{"formula": "tetragonal RuFe2Co", "sg": "P4/mmm", "xc": "GGA-PBE", "average volume per atom [Å^3/atom]": 12.4}
{"formula": "tetragonal SrCaRu2O6", "sg": "I-42m", "xc": "SevenNet-0 (machine-learned potential)", "E_f [eV atom⁻¹]": -1.79}
{"formula": "rhombohedral Sb2FeGaO6", "sg": "R3", "xc": "PBEsol+U", "maximum local spin moment [Bohr magnetons]": 4.171}
{"formula": "rhombohedral MgNiO2", "sg": "R-3m", "case": "-1.2% (0001) biaxial strain", "xc": "PW91", "calculated bandgap energy [eV]": 1.45}
{"formula": "trigonal La2YTi3O9", "sg": "P-3m1", "case": "P = 8 GPa", "xc": "PET-OMat-S (machine-learned potential)", "average volume per atom [Å^3/atom]": 11.7}
{"formula": "purple plague (AuAl2)", "sg": "Fm-3m", "case": "P = 1.5 GPa", "xc": "EAM (force field)", "average volume per atom [Å^3/atom]": 19.4, "experimental value": "AuAl2 (Fm-3m) at ambient pressure: volume = 18.00 Å³/atom (diffraction)"}
{"formula": "Mo2S3Se", "case": "2D slab", "xc": "GGA-PBEsol", "cell length a [Å]": 3.171, "b-axis length [Å]": 5.487, "average distance from each atom to its closest neighbor [Å]": 2.409, "vertical height h between the lowest and highest atoms [Å]": 3.271}
{"formula": "beta-TaNO", "sg": "P21/c", "case": "-3% biaxial strain in the (001) plane", "xc": "GGA-PBE", "electron effective mass [m_e]": 0.65}
{"formula": "orthorhombic HfTi3O8", "sg": "Cmmm", "xc": "HSE06 hybrid DFT", "calculated bandgap energy [eV]": 3.52}
{"formula": "HgZnSTe", "sg": "R3m", "xc": "GGA-PBE", "average volume per atom [Å^3/atom]": 28.1}
{"formula": "Pt3S3Te2Se", "case": "2D slab, strained -1% along both in-plane axes", "xc": "r2SCAN+rVV10", "remark": "doubtful", "electron affinity [eV]": 3.96}
{"formula": "rhombohedral YInGa2O6", "sg": "R3", "xc": "GGA-PBEsol", "electron effective mass [m_e]": 0.26}
{"formula": "monoclinic W3Mo5", "sg": "P2/m", "xc": "PET-MAD-S 1.6 (machine-learned potential)", "E_f [eV atom⁻¹]": 0.00}
{"formula": "orthorhombic BaSrTiSnO6", "sg": "Pmmm", "case": "P = 7.5 GPa", "xc": "GGA-PBE", "average volume per atom [Å^3/atom]": 12.8}
{"formula": "cubic Ba4Sb3", "sg": "I-43d", "case": "lattice parameters set to Ba4Bi3 values", "xc": "GGA-PBEsol", "remark": "doubtful", "DOS within ~0.4 eV of E_F [states/eV per atom]": 0.639}
{"formula": "tetragonal MoCoCuAl6", "sg": "I4mm", "xc": "r2SCAN meta-GGA", "DOS within ~0.2 eV of E_F [states/eV per atom]": 0.440}